SnMgS2 (P4mm)
functional: hybrid DFT (HSE06)
computed energy gap: 1.23 eV

barium zirconium titanium oxide Ba2ZrTiO6 (P4/mmm), (110) biaxial strain, ε = +2%
functional: DFT (r2SCAN)
computed energy gap: 2.53 eV
observed: unstrained Ba2ZrTiO6 (alloy, Pm-3m): band gap 3.3 eV (diffuse reflectance)

Ta2N2PI (Pc)
functional: DFT (r2SCAN)
computed energy gap: 0.00 eV

indium gallium aluminum nitride In2GaAlN4 (P3m1)
functional: DFT (PBE)
computed energy gap: 0.41 eV

SrS (Fm-3m), on the lattice of SrSe
functional: DFT (r2SCAN)
computed energy gap: 3.09 eV
observed: unstrained SrS (Fm-3m): band gap 4.1 eV

cubic BaSnO3
functional: hybrid DFT (HSE06)
computed energy gap: 2.13 eV
observed: band gap 2.95 eV (cubic perovskite, single crystal, optical transmission)

yttrium nickel silicide YNi2Si2 (I4/mmm), ε = +1.6% along [100], all other strain components zero
functional: DFT-LDA
computed energy gap: 0.00 eV

Sn2S2SeTe (P3m1), P3m1 configuration, 30% heteroatomic pairs
functional: r²SCAN+rVV10
computed energy gap: 0.00 eV

NaCl-type RbI
functional: GW (G0W0 from PBE)
computed energy gap: 6.08 eV
observed: optical gap 5.7 eV (lowest absorption peak)

SiGe (R3m), -3% biaxial strain in the (11-20) plane, other dimensions held
functional: GFN1-xTB (tight binding)
computed energy gap: 0.00 eV
observed: Si0.5Ge0.5 (alloy, amorphous): optical gap 1.43 eV (film, hydrogenated a-Si,Ge:H, about 50 at.% Ge, magnetron sputtered, Tauc plot)

Mg3As2 (P-3m1), on the lattice of Mg3Sb2
functional: DFT-LDA
computed energy gap: 0.00 eV
observed: unstrained Mg3As2 (cubic, Ia-3): band gap 2.6 eV

ordered Ge2.5Si0.5C (R3m)
functional: DFT (PBE)
computed energy gap: 0.00 eV

Mg2Si (Fm-3m)
functional: GW (G0W0 from PBE)
computed energy gap: 0.60 eV
observed: band gap 0.77 eV (extrapolated to 0 K)

tin hafnium oxide SnHfO3 (R-3), (0001) plane strained biaxially by -4.5%, remaining dimensions unchanged
functional: PBE0@PBE
computed energy gap: 3.02 eV

barium hafnium zirconium oxide Ba4HfZr3O12 (Im-3m), (001) biaxial strain, ε = +2%
functional: DFT (PBE)
computed energy gap: 3.08 eV

tungsten molybdenum oxide W2MoO9 (P4/mmm)
functional: SCAN
computed energy gap: 0.18 eV

CaZnAsF (P-6m2), at 6 gigapascals
functional: DFT (PBE)
computed energy gap: 0.56 eV

In2AlP3 (I-4m2)
functional: PW91
computed energy gap: 1.32 eV

ruthenium tantalum oxide RuTaO4 (Cmmm)
functional: DFT (r2SCAN)
computed energy gap: 0.00 eV

Ba3In2O5F2 (I4/mmm)
functional: DFT (PBEsol)
computed energy gap: 1.79 eV

niobium titanium vanadium silicide NbTiV2Si4 (Pmmm)
functional: DFT (PBEsol)
computed energy gap: 0.00 eV

ordered Ge0.6Si0.4 (R3m), (100) biaxial strain, ε = -1.5%
functional: vdW-DF-C09
computed energy gap: 0.25 eV
observed: Ge0.6Si0.4 (alloy, amorphous): optical gap 1.53 eV (film, hydrogenated (about 10 at.% H), E04 gap (absorption 10^4 cm-1), photothermal deflection spectroscopy)

magnesium zinc aluminum oxide MgZnAl4O8 (F-43m)
functional: HSE06@PBE
computed energy gap: 6.37 eV

niobium molybdenum oxide NbMoO5 (Amm2)
functional: rev-vdW-DF2
computed energy gap: 0.00 eV

NaBiS2 (R-3m), at 4.5 GPa
functional: PBE+D3(BJ)
computed energy gap: 1.49 eV
observed: NaBiS2 (alloy, Fm-3m): band gap 1.4 eV (nanostructure, optical absorption)

cesium silver fluoride CsAgF2 (P4/mmm)
functional: DFT-LDA
computed energy gap: 1.26 eV

nickel bromide NiBr2 (R-3m)
functional: vdW-DF-C09
computed energy gap: 0.37 eV
observed: band gap 3.5 eV (single crystal, 100 K, photoconductivity)

K2As2SnS6 (P-3), +0.75% strain applied along the [11-20] axis
functional: DFT (PBEsol)
computed energy gap: 1.21 eV
observed: unstrained K2As2SnS6 (P-3): band gap 1.89 eV (powder, diffuse reflectance)

magnesium cadmium telluride MgCd5Te6 (P3m1)
functional: HSE06@PBE
computed energy gap: 1.70 eV

Sb2Se2Te (R-3m), (0001) biaxial strain, ε = +2%
functional: HSE06@PBE
computed energy gap: 0.41 eV

alpha-Al2O3 (R-3c)
functional: HSE06@PBE
computed energy gap: 7.98 eV
observed: band gap 9.0 eV (sapphire)

La2O3 (P6/mmm), started as P321
functional: HSE06@PBE
computed energy gap: 2.90 eV
observed: La2O3 (P-3m1): band gap 5.5 eV (optical edge)